Computed values

With GGA-PBEsol, we obtain for hexagonal UPtIn [#189] (+1.5% biaxial strain in the (10-10) plane) a magnetization M of 0.7 μ_B/atom. Experimentally, unstrained UPtIn (Fe2P type, P-62m) has a saturation moment per atom of 0.0833 μB (polycrystal, 4.2 K, spontaneous moment).
Calculations on Mn3Cu [Pmmn] (on the lattice of Ni3Cu) with GGA-PBEsol (remark: doubtful) yield a magnetization M of 0.2 μ_B/atom.
Calculations on trigonal Fe2Co3Al [#164] with r²SCAN yield a magnetization M of 1.7 μ_B/atom.
With HSE06, we obtain for rhombohedral LiOsBi2O6 [#146] a magnetization M of 0.3 μ_B/atom.
Calculations on tetragonal BaCaMnO4 [#107] (+0.5% uniaxial strain along [001]) with r2SCAN-L yield a magnetization M of 0.0 μ_B/atom.
Calculations on triclinic Sr3LaTa2Fe2O12 [#1] (spins alternating (001) planes) with GGA-PBEsol yield a magnetization M of 0.0 μ_B/atom.
With r²SCAN, we obtain for tetragonal ZrMnPt2 [#119] (spins parallel) a magnetization M of 1.0 μ_B/atom.
With r²SCAN, we obtain for ZrCo2Al [Fm-3m] a magnetization M of 0.3 μ_B/atom. In experiments on ZrCo2Al (Fm-3m), the saturation moment per atom is 0.1975 μB.
With MS-B86bl, we obtain for MgMnRu2 [R-3m] a magnetization M of 0.0 μ_B/atom.
With MS0, we obtain for Ti2Nb2CoAl7 [Imm2] a magnetization M of 0.1 μ_B/atom.
With HSE06, we obtain for YFe2C6 [P6/mmm] (on the lattice of YFe2O6) a magnetization M of 0.8 μ_B/atom.
With GGA-PBEsol, we obtain for orthorhombic VMoCu14 [#44] (on the lattice of VMoNi14) a magnetization M of 0.1 μ_B/atom.
Calculations on tetragonal Sc2Co9Ga [#123] with r²SCAN yield a magnetization M of 1.0 μ_B/atom.
Calculations on tetragonal Ca2CrO4 [#139] (spins ferromagnetic) with HSE06 yield a magnetization M of 0.3 μ_B/atom.
With LDA+U, we obtain for monoclinic PbCuF4 [#12] a magnetization M of 0.2 μ_B/atom.
With PBEsol+SOC, we obtain for TaMnIrNi [Pmmm] a magnetization M of 0.4 μ_B/atom.
Calculations on tetragonal Hf3TaFe4 [#123] with GGA-PBEsol yield a magnetization M of 0.1 μ_B/atom.
With r²SCAN, we obtain for La2NiSnO6 [P4/mmm] (at 1.5 GPa) a magnetization M of 0.2 μ_B/atom.
Calculations on ScCrO4 [I41/amd] (started as Fddd) with GGA-PBEsol yield a magnetization M of 0.2 μ_B/atom.
Calculations on hexagonal ReTe2 [#187] (on the lattice of WTe2) with GGA-PBEsol (remark: doubtful) yield a magnetization M of 0.1 μ_B/atom.
With LDA (VWN), we obtain for tetragonal Co2PtNi9 [#123] a magnetization M of 0.8 μ_B/atom.
With vdW-DF-cx, we obtain for VPtAl [P63/mmc] (on the lattice of MnPtAl) a magnetization M of 0.0 μ_B/atom.
Calculations on hcp Ni (-3% biaxial strain in the (10-10) plane, other dimensions held) with LDA (VWN) yield a magnetization M of 0.6 μ_B/atom. Experiment gives unstrained Ni (Fm-3m) a saturation moment per atom of 0.606 μB (extrapolated to 0 K).
With LDA+U, we obtain for rhombohedral FeBr3 [#148] (at 0.5 GPa) a magnetization M of 0.0 μ_B/atom.
Calculations on rhombohedral Mn2SbBi [#166] with LDA yield a magnetization M of 1.9 μ_B/atom.
Calculations on tetragonal WIr2Co [#139] (spins parallel) with LDA yield a magnetization M of 0.3 μ_B/atom.
Calculations on cubic Fe2MnPd [#225] (at 10 GPa) with vdW-DF-cx yield a magnetization M of 1.8 μ_B/atom.
With GGA-PBEsol, we obtain for Cu2Sb-type MnAlGe [P4/nmm] a magnetization M of 0.6 μ_B/atom. Experiment gives it a saturation moment per atom of 0.567 μB (Cu2Sb type).
Calculations on orthorhombic ZnNi5 [#65] (+3% uniaxial strain along [100]) with GGA-PBEsol yield a magnetization M of 0.3 μ_B/atom.
With r²SCAN, we obtain for monoclinic PbAg2IrF8 [#10] a magnetization M of 0.1 μ_B/atom.
With GGA-PBEsol, we obtain for Na2ScCrSe4 [P2/m] (spins up-up-down) a magnetization M of 0.1 μ_B/atom.
Calculations on UGe2 [Cmmm] (+4.5% biaxial strain in the (100) plane, other dimensions held) with GGA-PBEsol yield a magnetization M of 0.6 μ_B/atom. In experiments on unstrained UGe2 (Cmmm), the saturation moment per atom is 0.467 μB (low temperature).